Simulation summary

r2SCAN+D3(BJ) run on tetragonal CdSnO2 in P4/nmm, same cell size and shape as MgSnO2 finished: calculated band gap = 0.60 eV
DFT-PBE run on PbZn2S2Se in P3m1, on the lattice of HgZn2S2Se finished: mean electron effective mass = 0.78 electron masses
MACE-MPA-0 (machine-learned potential) run on wurtzite CdTe in P6_3mc, Cmc2₁ starting structure finished: bulk modulus = 33 GPa [expt.: CdTe (F-43m): bulk modulus 43.7 GPa]
SevenNet-l3i5 (machine-learned potential) run on monoclinic TiIrRu2Si4 in Pm finished: formation energy = -0.61 eV per atom
DFT-PBE run on NaCl-type ZnTe finished: volume = 24.0 Å³ per atom [expt.: ZnTe (F-43m): volume 28.22 Å³/atom (diffraction)]
rev-vdW-DF2 run on Zr2Si4C5Ge in P3m1 finished: formation energy = -0.08 eV per atom
DFT-PBEsol run on monoclinic Al6S7 in P2_1/m, under an applied pressure of 6 GPa finished: density of states within about 0.4 eV of the Fermi level = 0.116 states/eV per atom
DFT-PBE run on Nb3N2 in R-3m, +1% biaxial strain in the (0001) plane finished: strain normal to the (0001) plane = -0.893 %
DFT-PBE run on orthorhombic MnFeCoPd in Amm2, (001) in-plane biaxial strain of -1.5% finished: lattice constant a = 4.117 Å, lattice constant b = 5.901 Å, lattice constant c = 8.576 Å, density = 8.803 g/cm³, mean distance to the nearest neighbour = 2.492 Å, shortest distance from Mn to its first shell of neighbours = 2.491 Å
PET-OMat-S (machine-learned potential) run on monoclinic In3Ga3NAs5 in Pm, uniaxial strain ∥ [001]: -1.6% finished: energy relative to the unstrained cell = 2.056 meV/atom, uniaxial stress, positive in tension = -1.720 GPa
rev-vdW-DF2 run on Nb4Pb4C5Ge3 in P3m1 finished: density of states within about 0.4 eV of the Fermi level = 0.570 states/eV per atom
DFT-PBE run on rhombohedral TiNbNi4Al2 in R-3m finished: density of states within about 0.2 eV of the Fermi level = 0.840 states/eV per atom
PET-MAD-S 1.6 (machine-learned potential) run on α-Sn finished: volume = 35.6 Å³ per atom [expt.: volume 34.19 Å³/atom (diffraction)]
DFT-PBEsol run on Pt6PdSi2 in P-62m finished: volume = 14.9 Å³ per atom
DFT-PBE run on tetragonal Cu2MnSnO4 in I-42m finished: largest spin moment on one atom = 4.201 μB
DFT-PBEsol run on tetragonal Ba2FeNbO6 in P4/mmm, P4/mmm-ordered, unlike-pair fraction 33% (remark: not the ground state) finished: volume = 13.1 Å³ per atom
MACE-MPA-0 (machine-learned potential) run on hexagonal diamond Si in P63/mmc finished: volume = 20.6 Å³ per atom [expt.: Si (Fd-3m): volume 20.02 Å³/atom (diffraction)]
PBE+D3(BJ) run on monoclinic WMoS4 in Pm finished: volume = 17.6 Å³ per atom
PBE+D3(BJ) run on NbSbI in R3m finished: density of states within about 0.2 eV of the Fermi level = 0.998 states/eV per atom, mean Fermi velocity = 2.623 10⁵ m/s
DFT-PBE run on MnCo2NiC2 in C222 finished: formation energy = 0.27 eV per atom
DFT (LDA) run on B1 NaF finished: calculated band gap = 6.41 eV [expt.: band gap 11.9 eV]
HSE06@PBE run on Pb2SiN2Cl2 in C2/m, at 4 GPa finished: calculated smallest direct gap = 3.438 eV
PET-MAD-S 1.6 (machine-learned potential) run on monoclinic TaNbCN in Cm, +2.4% uniaxial deformation along [100], cell otherwise fixed finished: energy relative to the unstrained cell = 9.118 meV/atom, uniaxial stress, positive in tension = 10.78 GPa
DFT-PBEsol run on YAl7N8 in P3m1 finished: density = 3.598 g/cm³, mean distance to the nearest neighbour = 1.916 Å, lattice constant a = 3.176 Å, lattice constant c = 20.59 Å, mean distance from the Y site to its 4 nearest neighbours = 2.158 Å
TPSS run on rhombohedral Ag2TaNbO6 in R3 finished: calculated band gap = 1.67 eV
DFT-PBE run on monoclinic CdHgZn2S4 in Cm (remark: doubtful) finished: static dielectric constant = 12.0
SevenNet-l3i5+D3(BJ) (machine-learned potential) run on hexagonal WS2 in P6_3/mmc finished: bulk modulus = 57 GPa [expt.: bulk modulus 61 GPa]
PBEsol+U run on 4H-ZnS in P63mc, +1.5% biaxial strain in the (0001) plane finished: hole mass (harmonic mean over directions) = 0.398 m_e [expt.: unstrained ZnS (wurtzite, P63mc): hole mass 0.6 m_e]
revPBE run on WTiSe3Te, sheet, +1.5% biaxial strain in its plane (remark: doubtful) finished: work function = 5.38 eV
HSE06@PBE run on Mg2SSe in P3m1, at 2 GPa finished: calculated band gap = 3.85 eV
DFT-PBEsol run on trigonal HgZnO2 in P3m1, same cell size and shape as CdZnO2 finished: mean distance to the nearest neighbour = 1.994 Å, mean distance from the Hg site to its 4 nearest neighbours = 2.211 Å
DFT-r2SCAN run on orthorhombic Zn5SSe2Te2 in Imm2, uniaxial strain ∥ [100]: -2.4% finished: hole mass (harmonic mean over directions) = 0.278 m_e, energy relative to the unstrained cell = 3.738 meV/atom, uniaxial stress, positive in tension = -2.005 GPa